Within rVV10, Bi2Ga4O9 [Pbam] is found to have an isotropic shear modulus of 48.8 GPa, an isotropic Young's modulus of 124 GPa, an isotropic Poisson's ratio of 0.270, an elastic constant C11 of 118 GPa, an elastic constant C12 of 68.3 GPa and an elastic constant C13 of 53.6 GPa. Within DFT-PBEsol, orthorhombic CoP is found to have an isotropic shear modulus of 121 GPa, an isotropic Young's modulus of 307 GPa, an isotropic Poisson's ratio of 0.269, an elastic constant C11 of 392 GPa, an elastic constant C12 of 162 GPa and an elastic constant C13 of 133 GPa. Within rVV10, chalcopyrite CuAlS2 [I-42d] is found to have an isotropic shear modulus of 35.0 GPa, an isotropic Young's modulus of 91.5 GPa, an isotropic Poisson's ratio of 0.310, an elastic constant C11 of 108 GPa, an elastic constant C12 of 63.6 GPa and an elastic constant C13 of 66.7 GPa. YAP (YAlO3) was studied in DFT-r2SCAN, where its isotropic shear modulus equals 125 GPa, its isotropic Young's modulus equals 314 GPa, its isotropic Poisson's ratio equals 0.251, its elastic constant C11 equals 317 GPa, its elastic constant C12 equals 138 GPa and its elastic constant C13 equals 131 GPa. Within rVV10, calcite-type CoCO3 is found to have an isotropic shear modulus of 54.0 GPa, an isotropic Young's modulus of 142 GPa, an isotropic Poisson's ratio of 0.313, an elastic constant C11 of 240 GPa, an elastic constant C12 of 114 GPa and an elastic constant C13 of 81.1 GPa. Within vdW-DF3-opt2, Ca4GdO(BO3)3 [Cm] is found to have an isotropic shear modulus of 42.0 GPa, an isotropic Young's modulus of 111 GPa, an isotropic Poisson's ratio of 0.323, an elastic constant C11 of 169 GPa, an elastic constant C12 of 67.6 GPa and an elastic constant C13 of 83.8 GPa. Within LAK, IrAs3 [Im-3] is found to have an isotropic shear modulus of 92.2 GPa, an isotropic Young's modulus of 223 GPa, an isotropic Poisson's ratio of 0.207, an elastic constant C11 of 258 GPa, an elastic constant C12 of 61.3 GPa and an elastic constant C13 of 61.3 GPa. Within AM05, ZnTe [F-43m] is found to have an isotropic shear modulus of 24.7 GPa, an isotropic Young's modulus of 63.1 GPa, an isotropic Poisson's ratio of 0.277, an elastic constant C11 of 68.7 GPa, an elastic constant C12 of 36.4 GPa and an elastic constant C13 of 36.4 GPa. In the lab, ZnTe (F-43m) shows a shear modulus of 23.4 GPa, a Young's modulus of 61.1 GPa, a Poisson's ratio of 0.31, a C11 of 71.3 GPa (300 K) and a C12 of 42.3 GPa. Within B3LYP, L12 FeNi3 [Pm-3m] is found to have an isotropic shear modulus of 72.0 GPa, an isotropic Young's modulus of 189 GPa, an isotropic Poisson's ratio of 0.314, an elastic constant C11 of 217 GPa, an elastic constant C12 of 145 GPa and an elastic constant C13 of 145 GPa. As measured, FeNi3 (Pm-3m) has a C11 of 246 GPa (298 K) and a C12 of 148 GPa (298 K). quartz-type GaAsO4 was studied in r2SCAN+D4, where its isotropic shear modulus equals 22.8 GPa, its isotropic Young's modulus equals 57.5 GPa, its isotropic Poisson's ratio equals 0.258, its elastic constant C11 equals 56.7 GPa, its elastic constant C12 equals 24.4 GPa and its elastic constant C13 equals 25.5 GPa. As measured, GaAsO4 (P3121) has a C11 of 59.32 GPa (single crystal, Brillouin spectroscopy) and a C12 of 21.1 GPa (single crystal, Brillouin spectroscopy). Within HSE06+D3, KI [Fm-3m] is found to have an isotropic shear modulus of 7.33 GPa, an isotropic Young's modulus of 18.9 GPa, an isotropic Poisson's ratio of 0.291, an elastic constant C11 of 40.1 GPa, an elastic constant C12 of 2.6 GPa and an elastic constant C13 of 2.6 GPa. Experimentally, it has a shear modulus of 5.96 GPa, a Young's modulus of 14 GPa, a Poisson's ratio of 0.29 (isotropic average of measured elastic constants), a C11 of 27.4 GPa (cubic, single crystal, 298 K) and a C12 of 4.3 GPa (adiabatic). Within rev-vdW-DF2, bertrandite Be4Si2O7(OH)2 is found to have an isotropic shear modulus of 74.8 GPa, an isotropic Young's modulus of 166 GPa, an isotropic Poisson's ratio of 0.109, an elastic constant C11 of 206 GPa, an elastic constant C12 of 7.3 GPa and an elastic constant C13 of 22.3 GPa. fluorite ThO2 was studied in rev-vdW-DF2, where its isotropic shear modulus equals 91.5 GPa, its isotropic Young's modulus equals 237 GPa, its isotropic Poisson's ratio equals 0.297, its elastic constant C11 equals 358 GPa, its elastic constant C12 equals 113 GPa and its elastic constant C13 equals 113 GPa. In experiments on ThO2 (Fm-3m), the shear modulus is 97.2 GPa (298 K, isotropic average from single-crystal elastic constants), the Young's modulus is 240 GPa (typical, dense ceramic), the Poisson's ratio is 0.297 (polycrystal, 298 K, resonance), the C11 is 367 GPa (cubic, single crystal, 298 K) and the C12 is 106 GPa (fluorite, single crystal). Within B3LYP, 3C-SiC [F-43m] is found to have an isotropic shear modulus of 204 GPa, an isotropic Young's modulus of 467 GPa, an isotropic Poisson's ratio of 0.144, an elastic constant C11 of 411 GPa, an elastic constant C12 of 122 GPa and an elastic constant C13 of 122 GPa. Experimentally, SiC (F-43m) has a shear modulus of 168.3 GPa (β, cubic), a Young's modulus of 450 GPa (polycrystal, CVD, average of commercial grades), a Poisson's ratio of 0.14 (3C (β)), a C11 of 390 GPa (cubic) and a C12 of 142 GPa (cubic). Mn3Al2Si3O12 [Ia-3d] was studied in PBE0, where its isotropic shear modulus equals 93.3 GPa, its isotropic Young's modulus equals 238 GPa, its isotropic Poisson's ratio equals 0.276, its elastic constant C11 equals 304 GPa, its elastic constant C12 equals 113 GPa and its elastic constant C13 equals 113 GPa. Experiment gives Mn3Al2Si3O12 (Ia-3d) a shear modulus of 93.35 GPa (garnet, 298 K, Hill average from single-crystal constants, resonance), a Poisson's ratio of 0.274 (garnet, 298 K, Hill average from single-crystal constants, resonance), a C11 of 309.5 GPa (spessartite, garnet, single crystal, 298 K, 95 mol% spessartite) and a C12 of 113.5 GPa (spessartite, garnet, single crystal, 298 K, 95 mol% spessartite). Within SCAN, NbN [Fm-3m] is found to have an isotropic shear modulus of 134 GPa, an isotropic Young's modulus of 355 GPa, an isotropic Poisson's ratio of 0.319, an elastic constant C11 of 716 GPa, an elastic constant C12 of 133 GPa and an elastic constant C13 of 133 GPa. Experiment gives NbN (Fm-3m) a shear modulus of 165 GPa (Voigt average of elastic constants measured by neutron scattering), a Young's modulus of 360 GPa (cubic, 298 K), a Poisson's ratio of 0.26 (sound velocity), a C11 of 608 GPa (295 K, neutron scattering) and a C12 of 134 GPa (295 K, neutron scattering).